Simulation summary

Within GW (G0W0@LDA), zinc-blende InP (space group F-43m) (ε_biax = +1.5% in the (001) plane, all other strains zero) is found to have a calculated Eg of 1.0 eV. Experimentally, unstrained InP (zincblende, F-43m) has a band gap of 1.42 eV (0 K).

antifluorite Rb2S (space group Fm-3m) was studied in GW (G0W0@PBE), where its calculated Eg equals 3.7 eV.

Within revPBE, Ir1 Pd3 (space group Pm-3m) is found to have a calculated Eg of 0.0 eV.

Hf1 N1 (space group P63/mmc) (constrained to the NbN lattice) was studied in DFT-PBEsol, where its calculated Eg equals 0.0 eV. When unstrained Hf1 N1 (Fm-3m) is measured, the band gap is 0 eV (a metal, no gap).